Calculated properties

Calculations on Y4ZrCu (P4/mmm, no. 123) (at the lattice parameters of Sc4ZrCu) with HSE06 yield a DOS within ~0.2 eV of E_F of 0.857 states/eV per atom.
Calculations on Gd3GaO6 (R3, no. 146) with PBEsol yield a density of 7.929 g/cm3, a nearest-neighbor distance averaged over all atoms of 2.096 Å, a cell length a of 5.652 Å, a lattice parameter c of 14.47 Å, an average distance from Ga to its 6 nearest neighbors of 2.039 Å and an average distance from Gd to its 6 nearest neighbors of 2.313 Å.
Experiment gives Al2O3 (R-3c) a volume of 8.47 Å³/atom (diffraction). Calculations on Rh2O3(II)-type Al2O3 with SCAN+rVV10 yield an atomic volume of 8 Å3/atom.
Calculations on K2BaTa2O7 (I4/mmm, no. 139) with HSE06 yield a calculated E_g^dir of 3.940 eV.
With PBEsol+DMFT, we obtain for PdS2Cl6 (P-1, no. 2) (P = 3 GPa) a largest long-lived d-shell local moment in the paramagnetic state of 0.000 μB and a largest unscreened (instantaneous) d-shell local moment of 0.814 μB.
With r2SCAN, we obtain for NbVAu2 (P4/mmm, no. 123) (+0.75% (110) biaxial strain) (remark: without LO-TO splitting) a maximum zone-center phonon frequency (no LO-TO splitting) of 199 cm⁻¹.
Calculations on Mg3ZnTe4 (P-43m) with r2SCAN yield a formation energy of -0.9 eV atom⁻¹.
Calculations on ordered Si0.5Ge0.125Sn0.375 (Cmm2, no. 35) (+1.5% (001) biaxial strain) with r2SCAN yield a d_max from Si to its first coordination shell of 2.603 Å and a strain along the (001) plane normal of -1.216 %.
With SevenNet-l3i5 (machine-learned potential), we obtain for LaBiAl2O6 (R3, no. 146) a formation energy of -2.7 eV atom⁻¹.
Calculations on KRbCrH5 (Pmmm, no. 47) with r2SCAN+rVV10 (remark: not the ground state) yield an atomic volume of 17 Å3/atom.
Calculations on Hf3NbCN3 (P4/mmm, no. 123) with LDA yield an atomic volume of 11 Å3/atom.
With r2SCAN, we obtain for RuPSe (P21/c, no. 14) (P = 3 GPa) an atomic volume of 16 Å3/atom.
Calculations on SrAgZnAl2 (Imm2, no. 44) with HSE12s+SOC yield a DOS within ~0.2 eV of E_F of 0.414 states/eV per atom.
Calculations on YGe3 (Pm-3m, no. 221) with TM (remark: doubtful) yield an average electron speed at the Fermi level of 7.408 10⁵ m/s.
With PET-OMAD-S (machine-learned potential), we obtain for Ta4Cu (Fmmm, no. 69) a formation energy of 0.1 eV atom⁻¹.
Calculations on Al5N2P3 (R3m, no. 160) (-2.4% [11-20] uniaxial strain) with rev-vdW-DF2 yield a calculated band gap E_g of 0.0 eV.
Calculations on MgPdAu6 (I4/mmm, no. 139) with PBEsol (remark: without LO-TO splitting) yield a maximum zone-center phonon frequency (no LO-TO splitting) of 257 cm⁻¹.
Calculations on ScZrSi2P2 (P4mm) with optB86b-vdW yield an atomic volume of 17 Å3/atom.
With r2SCAN, we obtain for Ti4AuCu (P4/mmm, no. 123) an atomic volume of 16 Å3/atom.
Calculations on Cs2CoF6 (Fm-3m, no. 225) with r2SCAN (remark: doubtful: the run may have ended in a false, metastable or unconverged electronic or spin state) yield a maximum spin magnetic moment on a single atom of 3.466 μB.
With PBEsol, we obtain for LiAgIn2Se3Te (P1, no. 1) (remark: doubtful) a static ε_r of 11.
With PET-OMAD-S (machine-learned potential), we obtain for Ag4Al3 (Immm) a formation energy of -0.1 eV atom⁻¹.
Calculations on SrPtCuZn (R3m, no. 160) (+1.6% [1-100] uniaxial strain) with HSE06 yield a DOS within ~0.2 eV of E_F of 0.353 states/eV per atom, an average electron speed at the Fermi level of 7.113 10⁵ m/s, an E(ε) − E(0) of 1.444 meV/atom and a uniaxial tensile stress (negative in compression) of 1.313 GPa.
With r2SCAN, we obtain for Ga3Al2P4Bi (R3m, no. 160) a density of 4.423 g/cm3, a nearest-neighbor distance averaged over all atoms of 2.394 Å, a cell length a of 3.976 Å, a lattice parameter c of 49.03 Å and a mean bond length between the Bi site and its 4 nearest neighbours of 2.631 Å.